ZnMnNa₂Sb₂ (P4̄m2), +1% biaxial strain in the (001) plane
functional: DFT (PBE)
lattice constant a: 4.462 Å
unit-cell parameter c: 7.480 Å
theoretical density: 4.570 g/cm3
nearest-neighbor distance averaged over all atoms: 2.936 Å
smallest first-neighbour distance of antimony: 2.776 Å
longest Sb–X distance (X = first-shell neighbor): 2.776 Å

beta-Ge₃N₄
functional: DFT (PBE)
lattice constant a: 8.122 Å
unit-cell parameter c: 3.111 Å
theoretical density: 5.118 g/cm3
nearest-neighbor distance averaged over all atoms: 1.852 Å
measured: a = 8.038, c = 3.074 Å (powder); Ge3N4 (hexagonal): density = 5.25 g/cm³ (powder, 298 K)

W₃Ta₂ (Fmmm), -1.2% biaxial strain in the (010) plane
functional: DFT (PBEsol)
lattice constant a: 3.150 Å
unit-cell edge length b: 4.610 Å
unit-cell parameter c: 22.25 Å
theoretical density: 18.78 g/cm3
nearest-neighbor distance averaged over all atoms: 2.708 Å
smallest first-neighbour distance of tantalum: 2.736 Å

C54 TiGe₂ (Fddd)
functional: DFT (PBE)
lattice constant a: 5.070 Å
unit-cell edge length b: 8.661 Å
unit-cell parameter c: 8.831 Å
theoretical density: 6.617 g/cm3
nearest-neighbor distance averaged over all atoms: 2.641 Å
smallest separation between any titanium atom and another atom: 2.641 Å
measured: a = 8.611, b = 5.031, c = 8.789 Å (powder XRD, on the paper's own axes), density = 6.69 g/cm³ (TiSi2 type, X-ray)